{"compound": "cubic zinc monosulfide", "system": "under uniaxial strain of +3% in the [001] direction", "method": "GW (G₀W₀@PBE)", "calculated smallest direct gap [eV]": 3.267, "expt.": "unstrained ZnS (cubic, F-43m): band gap = 3.68 eV (298 K)"}
{"compound": "half-Heusler TiNiGe", "space_group": "F-43m", "system": "at 6 GPa", "method": "PBE0", "remark": "doubtful: the run may have ended in a false, metastable or unconverged electronic or spin state", "calculated smallest direct gap [eV]": 2.529}
{"compound": "Al3AsSb2", "space_group": "P3m1", "system": "under uniaxial strain of -3% in the [0001] direction", "method": "HSE06@PBE", "calculated smallest direct gap [eV]": 0.984}
{"compound": "Ba2CdWO6", "space_group": "Fm-3m", "system": "on the lattice of Ba2MgWO6", "method": "PBE0@PBE", "calculated smallest direct gap [eV]": 5.677}
{"compound": "sulvanite copper niobium selenide", "method": "RPBE", "calculated smallest direct gap [eV]": 1.835, "expt.": "smallest direct gap = 2.45 eV (powder, optical absorption)"}
{"compound": "TiSiC2", "space_group": "R3m", "method": "GW (G₀W₀@PBE)", "calculated smallest direct gap [eV]": 1.935}
{"compound": "beryllium telluride", "space_group": "F-43m", "system": "(001) in-plane biaxial strain of -1.6%", "method": "GW (G₀W₀@PBE)", "calculated smallest direct gap [eV]": 4.554, "expt.": "unstrained BeTe (F-43m): smallest direct gap = 4.1 eV (298 K)"}
{"compound": "berndtite (stannic sulfide)", "space_group": "P-3m1", "system": "(0001) in-plane biaxial strain of +0.5%", "method": "PBE+D3", "calculated smallest direct gap [eV]": 1.732, "expt.": "unstrained SnS2 (CdI2 type, P-3m1): smallest direct gap = 2.88 eV (single crystal, forbidden direct transitions, optical absorption)"}
{"compound": "aluminium orthophosphate", "space_group": "I-4", "system": "at 12 GPa", "method": "GW (G₀W₀@PBEsol)", "calculated smallest direct gap [eV]": 9.750}
{"compound": "alpha-germanium(II) telluride", "system": "(0001) in-plane biaxial strain of +2.4%", "method": "B3PW91", "calculated smallest direct gap [eV]": 1.331}
{"compound": "ZrO2", "space_group": "P42/nmc", "system": "+2% biaxial strain in the (001) plane", "method": "DFT-PBEsol", "calculated smallest direct gap [eV]": 3.660, "expt.": "ZrO2 (tetragonal, P42/nmc): smallest direct gap = 5.87 eV (film, nanostructure, 5 nm layers in Al2O3 nanolaminate, Al2O3 absorption subtracted, optical transmission and reflection)"}
{"compound": "cubic dilithium sulfide", "system": "-3% strain along the [111] axis, no transverse cell relaxation", "method": "PBE0@PBE", "calculated smallest direct gap [eV]": 6.149}
{"compound": "aluminium nitride", "system": "ε_biax = -2.25% in the (0001) plane, all other strains zero", "method": "GW (G₀W₀@PBE)", "calculated smallest direct gap [eV]": 6.240, "expt.": "unstrained AlN (wurtzite, P63mc): band gap = 6.2 eV (300 K, direct)"}
{"compound": "gallium mononitride", "system": "at 3 GPa", "method": "GW (G₀W₀@PBE)", "calculated smallest direct gap [eV]": 3.247, "expt.": "GaN (P63mc) at ambient pressure: band gap = 3.39 eV (bulk)"}
{"compound": "SrAlSiH", "space_group": "P3m1", "system": "(0001) in-plane biaxial strain of -1.5%", "method": "GW (G₀W₀@PBE)", "calculated smallest direct gap [eV]": 1.760}
{"compound": "yttrium scandium indium nitride Y2ScInN4", "space_group": "P4mm", "method": "DFT (LDA)", "calculated smallest direct gap [eV]": 0.352}
{"compound": "Li2CN2", "space_group": "I4/mmm", "system": "-1.5% biaxial strain in the (001) plane", "method": "DFT (LDA)", "calculated smallest direct gap [eV]": 3.483}
{"compound": "platinous sulfide", "space_group": "P42/mmc", "system": "ε_biax = -3% in the (001) plane, all other strains zero", "method": "GW (G₀W₀@PBE)", "calculated smallest direct gap [eV]": 0.954, "expt.": "PtS (tetragonal, B17, P42/mmc): band gap = 0.64 eV (polycrystal, thermal gap, p-type)"}
{"compound": "zinc orthosilicate", "space_group": "Fd-3m", "method": "LDA+U", "calculated smallest direct gap [eV]": 3.104, "expt.": "Zn2SiO4 (willemite, R-3): band gap = 5.4 eV"}
{"compound": "ZrSiC2", "space_group": "P3m1", "system": "(0001) in-plane biaxial strain of -4.5%", "method": "PBE0", "remark": "doubtful: the step to a band edge, which was taken from another method's bands, may not hold here", "calculated smallest direct gap [eV]": 1.252}
{"compound": "Zn3STe2", "space_group": "I-4m2", "method": "PBEsol+D3", "calculated smallest direct gap [eV]": 1.317}
{"compound": "indium monophosphide", "system": "ε_biax = +1.5% in the (001) plane, all other strains zero", "method": "GW (G₀W₀@LDA)", "calculated smallest direct gap [eV]": 1.020, "expt.": "unstrained InP (sphalerite, F-43m): band gap = 1.35 eV (at Γ)"}
{"compound": "rock-salt strontium monoselenide", "system": "under uniaxial strain of -0.8% in the [110] direction", "method": "DFT-PBE", "calculated smallest direct gap [eV]": 2.681, "expt.": "unstrained SrSe (NaCl type, Fm-3m): smallest direct gap = 4.47 eV (single crystal, 2 K, direct gap at X point)"}
{"compound": "ordered Ga0.5Al0.5N", "space_group": "R-3m", "method": "DFT-r2SCAN", "calculated smallest direct gap [eV]": 3.170}
{"compound": "rock-salt strontium monosulfide", "system": "under uniaxial strain of +1% in the [001] direction", "method": "optB86b-vdW", "calculated smallest direct gap [eV]": 2.890, "expt.": "unstrained SrS (NaCl structure, Fm-3m): smallest direct gap = 4.83 eV (2 K, at X)"}
{"compound": "B2NP", "space_group": "P-4m2", "system": "+1% strain along the [001] axis, no transverse cell relaxation", "method": "GLLB-SC", "calculated smallest direct gap [eV]": 0.847}
{"compound": "beryllium zinc selenide BeZnSe2", "space_group": "R3m", "system": "(0001) in-plane biaxial strain of +1%", "method": "DFT-r2SCAN", "calculated smallest direct gap [eV]": 2.969}
{"compound": "galena (lead monosulfide)", "space_group": "Fm-3m", "system": "ε_biax = +3.6% in the (001) plane, all other strains zero", "method": "B3LYP", "calculated smallest direct gap [eV]": 1.658, "expt.": "unstrained PbS (rocksalt, Fm-3m): smallest direct gap = 0.41 eV (300 K, direct)"}
{"compound": "InGaPAs", "space_group": "P3m1", "method": "DFT-PBEsol", "calculated smallest direct gap [eV]": 0.265}
{"compound": "antifluorite dilithium selenide", "method": "HSE06@PBE", "calculated smallest direct gap [eV]": 4.418}
{"compound": "zinc-blende CdS", "space_group": "F-43m", "system": "-0.75% biaxial strain in the (111) plane", "method": "HSE06@PBE", "calculated smallest direct gap [eV]": 2.025, "expt.": "unstrained CdS (zincblende, F-43m): band gap = 2.4 eV (300 K, direct)"}
{"compound": "indium aluminum nitride In2AlN3", "space_group": "I-4m2", "system": "under uniaxial strain of +1.2% in the [001] direction", "method": "HSE06@PBE", "calculated smallest direct gap [eV]": 1.463}